Cd2Sn2S3Se (space group Cm), on the lattice of Sn2Pb2S3Se by B1WC => calculated band gap 1.09 eV
tetragonal aluminum selenide (Al2Se5) (space group I4/m, tetragonal) by LDA => calculated band gap 1.66 eV
Pt3SSe2Te3 (space group P3m1) by HSEsol+SOC => calculated band gap 0.00 eV
tetragonal calcium palladium rhodium phosphide (CaPdRhP2) (space group I-4m2, tetragonal), keeping the CaPdNiP2 lattice by WC => calculated band gap 0.00 eV
trigonal TiSiC2 (space group P3m1, trigonal), under 12 GPa by LDA => calculated band gap 0.97 eV
rhombohedral Zr-Cr-Fe compound Zr2CrFe3 (space group R-3m, rhombohedral) by HSE06 (remark: not the ground state) => calculated band gap 0.00 eV
hcp Ru (space group P6_3/mmc, hexagonal), uniaxial ε_[11-20] = +3%, ε⊥ = 0 by r²SCAN => calculated band gap 0.00 eV; vs experiment: unstrained Ru (P63/mmc): band gap 0 eV (a metal, no gap)
orthorhombic Ga3PAs2 (space group Imm2, orthorhombic) by HSE06 => calculated band gap 1.82 eV
gamma-P3N5 (space group Imm2), at 16 GPa by PBE0-1/3 => calculated band gap 5.76 eV; vs experiment: P3N5 (amorphous): optical gap 5.1 eV (film, approximate value)
monoclinic TiSnS3Se (space group Pm, monoclinic), under 8 GPa by HSE06+D3(BJ) => calculated band gap 0.00 eV
SnGe7Si4 (space group P1), +0.8% biaxial strain in the (001) plane by HISS+SOC => calculated band gap 1.02 eV
CuSiO3 (space group Pmma), +0.5% biaxial strain in the (001) plane by PBEsol+DMFT (remark: not the ground state) => calculated band gap 4.00 eV; vs experiment: unstrained CuSiO3 (dehydrated dioptase, R-3): band gap 3.52 eV (powder, 300 K, UV-VIS reflectance)
CaSb2S3O (space group Cm), on the lattice of CaIn2S3O by HSE06 => calculated band gap 1.57 eV
tetragonal silver cadmium aluminum telluride (AgCd2AlTe4) (space group I-42m, tetragonal) by DD-RSH-CAM => calculated band gap 1.98 eV
tetragonal Al3P2Sb (space group I-4m2, tetragonal), under biaxial strain of -2% in the (001) plane by HSE06 => calculated band gap 1.31 eV
BaScLiSSe2 (space group Cmcm), +2% biaxial strain in the (100) plane, other dimensions held by r²SCAN => calculated band gap 1.68 eV
CdBiSbTe (space group R3m), on the lattice of CdInSbTe by MN15-L (remark: doubtful: the gap is so narrow that the bands may be crossed or inverted) => calculated band gap 0.05 eV
orthorhombic magnesium lead tin sulfide (MgPb2Sn2S5) (space group Imm2, orthorhombic), keeping the MgPb2Sn2Se5 lattice by PBEsol => calculated band gap 0.28 eV
orthorhombic scandium oxide (Sc2O3) (space group Immm, orthorhombic), keeping the Ti2O3 lattice by HSE06 => calculated band gap 4.84 eV; vs experiment: unstrained Sc2O3 (Ia-3): band gap 6.3 eV
rhombohedral In4Al3N2Sb5 (space group R3m, rhombohedral) by TASK => calculated band gap 0.00 eV
tetragonal zirconium scandium antimonide (ZrScSb) (space group P4/nmm, tetragonal) by TM => calculated band gap 0.00 eV
trigonal W2TiSe4Te2 (space group P3m1, trigonal), keeping the W2CrSe4Te2 lattice by HSE06 => calculated band gap 0.00 eV
tetragonal Hf-Ni-Cu compound HfNi2Cu (space group P4/mmm, tetragonal) by HSE06 => calculated band gap 0.00 eV
tetragonal Al2AsBi (space group I-42d, tetragonal) by r2SCAN+SOC => calculated band gap 0.84 eV
tetragonal La2Y2Ge2O (space group I4/mmm, tetragonal) by HISS => calculated band gap 0.00 eV
tetragonal tantalum molybdenum silicide (Ta5MoSi2) (space group P-4m2, tetragonal) by r²SCAN => calculated band gap 0.00 eV
trigonal titanium hafnium platinum selenide (TiHfPtSe6) (space group P312, trigonal) by HSE03 => calculated band gap 0.76 eV
orthorhombic Y-Ir-Al compound YIrAl2 (space group Cmcm, orthorhombic) by HSE12s => calculated band gap 0.00 eV
monoclinic lutetium tungsten oxide (LuWO4) (space group P2/c, monoclinic), under 20 GPa by AM05 => calculated band gap 0.00 eV
MgZn3Se3Te (space group R3m) by evGW0@r2SCAN => calculated band gap 2.16 eV
orthorhombic MgB2C2 (space group Pnnm, orthorhombic), under 10 GPa by HSE06 => calculated band gap 1.89 eV
rhombohedral CsRbSrTe2O8 (space group R3m, rhombohedral) by PBEsol => calculated band gap 2.70 eV